First-principles data

At the rev-vdW-DF2 level, r-BS (R$\bar{3}$m, #166) (remark: without LO-TO splitting) shows a top zone-centre optical mode of 1031 cm-1. In experiments on it, the highest zone-centre phonon is 1041 cm⁻¹ (rhombohedral layered r-BS, powder, Raman scattering).
According to HSE06, Al2 Fe1 Rh3 (P4/mmm, #123) (remark: without LO-TO splitting) has a top zone-centre optical mode of 376 cm-1.